Calculated properties

DFT-PBE gives Mn2Mg3O5 (C2/m) (remark: not the ground state) a maximum atom-resolved spin moment of 4.822 μ_B.
WC predicts that the (001) surface of TaW2Mo (C2/c) (4.5 Å film) has a density of states within about 0.2 eV of the Fermi energy of 1.181 states/eV per atom.
Measurements on BiSeI (Pnma) find a formation enthalpy of -102.4 kJ/mol (powder, 298 K, EMF with an ionic-liquid electrolyte). MS2 gives BiSeI (bismuth selenoiodide) (Pnma) a formation energy of -0.5 eV/atom.
PBE+D3 gives SrBaH3NO6 (P-6) (remark: doubtful: the cell and its end members may not have kept one structure) a mixing energy relative to Ba2H3NO6 and Sr2H3NO6 in the P-62m structure of 3.275 meV per atom.
DFT-PBEsol gives a film with its surfaces parallel to the (010) planes of NiCoSi2 (ca. 12 Å thick, in the ordered crystal's own setting) an electron work function of 4.3 eV.
DFT-PBEsol predicts that Nb2Ta2C3 (R3m) has a formation energy of -0.6 eV/atom.
DFT-PBEsol predicts that the (001) surface of Zr2TiN3 (I4/mmm) (20.3 Å film) (remark: doubtful: it includes the strain energy of another functional's geometry) has an E_surf of 1.4 J/m^2.
DFT-PBEsol gives V8CaSrNa4O24 (P422) a mixing energy relative to Na2SrV4O12 and Na2CaV4O12 in the P4/nbm structure of 0.808 meV per atom.
SevenNet-0 (machine-learned potential) gives LiAgTaNbO6 (C2) a bulk modulus B of 74 GPa.
PET-MAD-S 1.6 (machine-learned potential) predicts that a (110)-oriented surface of CdTe (cadmium telluride) (t_film = 6.9 Å) has an E_surf of 0.3 J/m^2.
MACE-MPA-0 (machine-learned potential) gives Pb substituting for As (site 1 of 2) in Cu6As2P3Br3 (R3) (1 in 4) an energy of substitution of -0.4 eV.
DFT-PBE predicts that a (001)-oriented surface of cubic scandium mononitride (t_film = 13.4 Å) (remark: doubtful) has an electron work function of 3.6 eV.
DFT (LDA) gives a (100)-oriented surface of PdIr4 (C2/m) (t_film = 4.0 Å) an electron work function of 5.6 eV.
Experiment gives YTaO4 (P2/c) a volume of 12.22 Å³/atom (diffraction). SevenNet-0+D3(BJ) (machine-learned potential) gives M'-yttrium tantalate (P2/c) a volume per atom of 12 A^3/atom.
DFT-PBEsol gives a (110)-oriented surface of Ti2ZrN3 (I4/mmm) (t_film = 6.5 Å) an E_surf of 1.4 J/m^2.
SevenNet-0 (machine-learned potential) predicts that Ir3NiGe2Si2 (Fmm2) has a volume per atom of 14 A^3/atom.
PBE+D3(BJ) predicts that a neutral Se-on-Bi antisite in Bi2Te2Se (R-3m) (35-atom cell) (remark: doubtful: the moment doesn't fit the electron count, so bands are partly filled on this k-mesh) has a calculated gap between the highest occupied and lowest unoccupied levels of 0.000 eV.
PET-OMAD-S+D3(BJ) (machine-learned potential) gives Sc2InAlGaN5 (Cm) a G_VRH of 125.1 GPa, an E_Hill of 311.7 GPa, a highest Gamma-point phonon wavenumber of the calculated cell of 654.5 cm⁻¹, a mixing energy relative to Sc2InAl2N5 and Sc2InGa2N5 in the Cm structure of 0.457 meV per atom, a Hill-averaged Poisson ratio of 0.245 and a vL (polycrystal) of 7.898 km/s.
DFT (LDA) predicts that InAgYNa (P4mm) (remark: doubtful) has a Fermi-surface average of vF of 3.461 10⁵ m/s.
PET-OMat-S (machine-learned potential) predicts that Na at the Mg position in ZnMgSe2 (P6_3mc) (+1.2% biaxial strain in the (0001) plane (indexed on the ordered cell), 1 in 8) has an energy of substitution of 1.4 eV.
SevenNet-0 (machine-learned potential) predicts that Mg3Al3InSc2O12 (Cm) has a formation energy of -2.9 eV/atom.
PBE+D3(BJ) predicts that K4Sb3 (Cmcm) has a calculated band gap of 0.0 eV.
DFT-PBEsol predicts that Mo3CrC2N2 (P-6m2) has a volume per atom of 10 A^3/atom.
DFT-PBEsol gives the neutral Ni vacancy (11-fold site) in Ni3PtSi4 (Amm2) (32-atom supercell) a density of states within about 0.4 eV of the Fermi energy of 0.294 states/eV per atom.